rhombohedral TaIrCoAl [R3m, no. 160], -3% biaxial strain parallel to (110), zero out-of-plane strain | PBEsol | magnetic moment 0.00 μB per atom
Hg3ZnTe4 [Pm] | r2SCAN+D3(BJ)-ATM | volume 33.2 Å³ per atom
tetragonal Na₂BaSiSe₄ [I4̄2m, no. 121] | r²SCAN | formation energy -1.38 eV per atom
hexagonal TaNi₅ [P6̄2m, no. 189], uniaxial [0001] strain of -4.5% | r²SCAN (remark: without LO-TO splitting) | highest zone-center phonon 342 cm⁻¹
trigonal Ta₃VN₂ [P3m1, no. 156] | HSEsol+SOC | density of states within about 0.2 eV of the Fermi level 0.360 states/eV per atom
hexagonal CsAlSi [P6₃/mmc, no. 194] | PET-OMat-S+D3(BJ) (machine-learned potential) | elastic constant C44 9.70 GPa | Poisson's ratio (Hill average) 0.248 | longitudinal speed of sound in a polycrystal 4.193 km/s | transverse speed of sound in a polycrystal 2.428 km/s | elastic Debye temperature 253.1 K
tetragonal CuTiGe [I4/mmm, no. 139] | PBEsol | resistivity times mean free path, ρλ (in the basal plane) 15.61 10⁻¹⁶ Ω m² | resistivity times mean free path, ρλ (along c) 21.23 10⁻¹⁶ Ω m² | Poisson's ratio (Hill average) 0.268 | longitudinal speed of sound in a polycrystal 6.007 km/s | transverse speed of sound in a polycrystal 3.382 km/s | elastic Debye temperature 462.9 K
monoclinic ZrTiWSi₆ [P2, no. 3] | PET-OMAD-S (machine-learned potential) | lowest optical phonon at the zone centre (negative if imaginary) 127.5 cm⁻¹
trigonal SrOs₂O₆ [P3̄1m, no. 162], +0.5% biaxial strain parallel to (0001) | SevenNet-l3i5 (machine-learned potential) | lowest optical phonon at the zone centre (negative if imaginary) 99.19 cm⁻¹
rhombohedral CdAl₄As₄Se [R3m, no. 160] | SCAN | calculated smallest direct gap 1.972 eV
monoclinic copper(II) metaborate [C2/c, no. 15] | HSE06 (remark: not the ground state) | calculated band gap 3.31 eV; vs observed: CuB2O4 (tetragonal, I-42d): band gap 4.0 eV (single crystal, optical absorption)
tetragonal PtNiCu₂ [I4̄m2, no. 119] | PET-OMat-S (machine-learned potential) | shear modulus (Hill average) 62.20 GPa | Young's modulus (Hill average) 167.4 GPa | energy relative to the P4/mmm structure -3.88 meV/atom | Poisson's ratio (Hill average) 0.346 | longitudinal speed of sound in a polycrystal 4.582 km/s | transverse speed of sound in a polycrystal 2.225 km/s